Mo1 Ru1 Ta1 W1 (space group F-43m) was studied in PET-OMAD-S (machine-learned potential) (remark: without LO-TO splitting), where its highest Γ-point phonon frequency equals 234 cm-1.
Within r²SCAN+SOC, W4Ag (space group I4/mmm) is found to have an enthalpy of formation of 0.51 eV atom⁻¹.
LuRu3B (space group Pm-3m) was studied in DFT (LDA), where its mean density of states in a window of roughly ±0.2 eV centred on EF equals 1.363 states/eV per atom, its VRH shear modulus G equals 105.5 GPa, its VRH-averaged elastic modulus E equals 275.4 GPa, its stiffness matrix element C11 equals 443.4 GPa, its stiffness matrix element C12 equals 132.0 GPa and its stiffness matrix element C44 equals 80.91 GPa.
Within DFT-PBEsol, B2 Ga3 P3 Sb2 (space group R3m) (+0.5% (0001) biaxial strain) is found to have a lowest zone-center optical phonon frequency (negative if imaginary) of 36.99 cm-1.
Pb3 Si1 (space group Pmma) was studied in DFT-HSE06, where its theoretical bandgap energy equals 0.00 eV.
Nb1 S2 Se2 Sn1 (space group P-3m1) (+2.4% (0001) biaxial strain, out-of-plane dimension fixed) was studied in r²SCAN+D3(BJ), where its average nearest-neighbor distance equals 2.605 Å, its shortest Nb–neighbor distance in the first coordination shell equals 2.635 Å and its distance from Nb to its farthest first-shell neighbor equals 2.635 Å.
Within HISS, As4 Cd3 Hg1 Sb4 (space group R3m) is found to have a theoretical bandgap energy of 0.00 eV.
F (space group I4/m) (0.5 GPa) was studied in HSE06+D3(BJ), where its lowest zone-center optical phonon frequency (negative if imaginary) equals -43.57 cm-1.
Within DFT-r2SCAN, I3 In1 Li2 (space group P-4m2) (4 GPa) is found to have a theoretical bandgap energy of 2.22 eV.
Within DFT-r2SCAN, Br5 Cu1 Fr2 (space group P4/mmm) is found to have a mean density of states in a window of roughly ±0.2 eV centred on EF of 0.558 states/eV per atom.
Hf2 S4 Te2 Zr1 (space group P3m1) was studied in SCAN+rVV10, where its volume equals 24.9 Å³ per atom.
Within DFT-r2SCAN, Rb2SrCd2S4 (space group C2/m) is found to have a shortest Rb–neighbor distance in the first coordination shell of 3.469 Å and a distance from Rb to its farthest first-shell neighbor of 4.267 Å.
Within BEEF-vdW, B1 S1 Ta1 (space group R-3m) (using the TaBSe cell parameters) is found to have a theoretical bandgap energy of 0.00 eV.
Ge3 Se4 Sn1 (space group P3m1) was studied in rVV10 (remark: without LO-TO splitting), where its highest Γ-point phonon frequency equals 216 cm-1.
Within N12, Cu2 Ge1 S3 Te1 Zn1 (space group Cm) (applied [001]–[010] shear of +1.5%) is found to have a strain energy per atom of 0.527 meV/atom and a shear stress component of 0.559 GPa.
Within MACE-MPA-0 (machine-learned potential), Pd2 Ta1 (space group Cmcm) (+1.6% (001) biaxial strain, out-of-plane dimension fixed) (remark: doubtful; without LO-TO splitting) is found to have a highest Γ-point phonon frequency of 193 cm-1.
K1 La1 O6 Ti2 (space group C2/m) was studied in DFT-HSE06, where its theoretical bandgap energy equals 5.20 eV.
When unstrained Si (Fd-3m) is measured, the volume is 20.02 Å³/atom (298 K, diffraction). Within DFT-PBEsol, lonsdaleite Si (-1% (11-20) biaxial strain) is found to have a volume of 19.7 Å³ per atom.
Ag2 Ca1 Ga1 (space group R-3m) was studied in r²SCAN+SOC, where its volume equals 21.8 Å³ per atom.
Cl6 Cs2 S1 (space group Fm-3m) was studied in vdW-DF-C09 (remark: without LO-TO splitting), where its highest Γ-point phonon frequency equals 358 cm-1.
K4 Pt2 S3 Se1 (space group C2) was studied in r²SCAN+SOC, where its enthalpy of formation equals -1.10 eV atom⁻¹.
Within DFT-r2SCAN, Lu1 O8 Sc1 Ta2 (space group I-4m2) (remark: without LO-TO splitting) is found to have a highest Γ-point phonon frequency of 963 cm-1.
Cu1 Te4 Zn3 (space group P-43m) was studied in DFT-r2SCAN, where its volume equals 27.5 Å³ per atom.
Within PET-MAD-S 1.6 (machine-learned potential), C1 Ge1 Si2 (space group Pmm2) (uniaxial [010] strain of -1.5%) is found to have a volume of 15.3 Å³ per atom.
Within DFT-PBEsol, Mn2 Pb1 (space group P63/mmc) is found to have a stiffness matrix element C13 of 23.41 GPa, a stiffness matrix element C33 of 187.2 GPa, a stiffness matrix element C44 of 29.73 GPa, a highest zone-center phonon frequency of the computed cell of 221.0 cm-1, a maximum site-projected spin moment of 3.219 μB and a polycrystalline Poisson's ratio ν (Hill average) of 0.348.
Within DFT-PBEsol, Al2 Ir1 Mo1 Ru2 (space group I4mm) is found to have a volume of 13.6 Å³ per atom.
La1 P2 Pt2 Sr1 (space group P-3m1) was studied in DFT-r2SCAN, where its enthalpy of formation equals -1.42 eV atom⁻¹.
Within PET-OMat-S (machine-learned potential), Al1 B1 P2 (space group R3m) (uniaxial [0001] strain of +2%) is found to have a volume of 16.3 Å³ per atom.
Within DFT-r2SCAN, Ni1 Pd1 Si2 (space group Cm) is found to have a mass per unit volume of 7.097 g/cm^3, an average nearest-neighbor distance of 2.371 Å, a lattice parameter a of 8.027 Å, a b-axis lattice constant of 3.265 Å, a unit-cell edge length c of 4.094 Å and a β (conventional cell) of 105.2 degrees.
Within DFT-HSE06, Se1 Te1 Zn2 (space group I-42d) is found to have a CBM effective mass of 0.12 m_e.
Experimentally, LuPO4 (I41/amd) has a bulk modulus of 169.3 GPa (Hill average of elastic constants measured by Brillouin scattering). Within DFT-PBEsol, zircon-type LuPO4 (space group I41/amd) is found to have a K0 of 157 GPa.
O1 Pb1 (space group I4/m) (applied [100]–[001] shear of +2.4%) was studied in r²SCAN+rVV10, where its lowest zone-center optical phonon frequency (negative if imaginary) equals 21.51 cm-1.